Calculated properties

[DFT-r2SCAN] ordered Cd0.5Hg0.5Te [P-4m2], superlattice with 3/3 periodicity: theoretical electronic band gap = 0.2 eV
[GW (G0W0@HSE06)] ordered CdS0.5Se0.5 [P-4m2], +4.5% (110) biaxial strain: theoretical electronic band gap = 1.7 eV
[optB88-vdW] ZrV4Mo [F-43m]: theoretical electronic band gap = 0.0 eV
[DFT-HSE06] ordered In0.25Ga0.75P0.75Sb0.25 [P3m1], under 1 GPa: theoretical electronic band gap = 0.4 eV
[DFT-HSE06] Li2CdSnS4 [I-42m], -1.5% (001) biaxial strain: theoretical electronic band gap = 3.0 eV; vs experiment: unstrained Li2CdSnS4 (Pmn21): band gap 3.26 eV (powder, diffuse reflectance)
[DFT-HSE06] ordered ZnS0.25Se0.75 [Cm]: theoretical electronic band gap = 2.5 eV
[B3PW91] MgHfIrIn [F-43m]: theoretical electronic band gap = 1.6 eV
[DFT (LDA)] MgIn2 [P-62m]: theoretical electronic band gap = 0.0 eV
[DFT-HSE06] KAsF4 [C2], -0.75% biaxial strain in the (001) plane: theoretical electronic band gap = 6.3 eV
[DFT-HSE06] FeAl2Si [P6_3/mmc]: theoretical electronic band gap = 0.0 eV
[r2SCAN+D4] KAg2PS4 [I-42m]: theoretical electronic band gap = 1.6 eV; vs experiment: band gap 2.92 eV (powder, optical absorption edge)
[DFT-HSE06] Ti2In2N [R-3m]: theoretical electronic band gap = 0.0 eV
[WC] Sc3ZnO [P6_3/m]: theoretical electronic band gap = 0.0 eV
[HISS] Sn3S2I2 [C2/m]: theoretical electronic band gap = 1.5 eV
[AM05] SrZrSeO6 [P312]: theoretical electronic band gap = 2.1 eV
[HSE12] VZr3Ti2N6 [P-3m1]: theoretical electronic band gap = 0.0 eV